* Ge7Si4Sn (Cm, No. 8): PET-OMat-S (machine-learned potential) bulk modulus 62 GPa
* Cd3In2O8Sn (Cm, No. 8), +1.6% equibiaxial strain in (010): PBE+D3 calculated smallest direct gap 0.278 eV
* CdLi6Zn (R-3m, No. 166), -3.6% equibiaxial strain in (0001): GGA-PBEsol volume 15.9 Å³/atom
* B1 CTa, -3% (001) biaxial strain, out-of-plane dimension fixed: GGA-PBE lowest optical phonon at the zone centre (negative if imaginary) 525.5 cm⁻¹
* Al2InP3 (P3m1, No. 156): LDA (VWN) mean electron effective mass 0.34 m_e
* MoO6Se (P4/mmm, No. 123), external pressure of 2.5 GPa: PW91 density of states within about 0.2 eV of the Fermi level 0.441 states/eV per atom
* CrVCN (R3m): SevenNet-0 (machine-learned potential) formation energy -0.49 eV/atom
* MgTe (F-43m): GW (G0W0 from PBEsol) calculated smallest direct gap 3.588 eV; vs experiment: band gap 3.6 eV
* LaH2F (P6/mmm): GGA-PBE volume 17.7 Å³/atom
* fluorite CdF2 (Fm-3m, No. 225), external pressure of 8 GPa: HSE06@PBE calculated band gap 5.30 eV; vs experiment: CdF2 (cubic fluorite, Fm-3m) at ambient pressure: band gap 8.0 eV
* paraguanajuatite (Bi2Se3), external pressure of 3 GPa: PBE+D3(BJ) calculated band gap 0.00 eV; vs experiment: Bi2Se3 (tetradymite, R-3m) at ambient pressure: band gap 0.27 eV (298 K)
* DyLiPd4 (F-43m, No. 216): LDA net magnetic moment 0.79 μB/atom
* MoNb2S8W (Cm, No. 8): PBE+D3(BJ) volume 18.0 Å³/atom
* Ag3CaO12V4 (Im-3, No. 204): PBE+U lattice constant a 7.576 Å
* Mo3SnTe8 (P-6m2): r2SCAN+rVV10 density 7.310 g/cm³, mean distance to the nearest neighbour 2.814 Å, lattice constant a 3.582 Å, lattice constant c 29.19 Å, mean distance from the Te site to its 3 nearest neighbours 2.814 Å
* O6TeZn3 (R3, No. 146), -3.6% (0001) biaxial strain, out-of-plane dimension fixed: SevenNet-l3i5 (machine-learned potential) energy relative to the unstrained cell 37.33 meV/atom, mean in-plane stress, positive in tension -16.00 GPa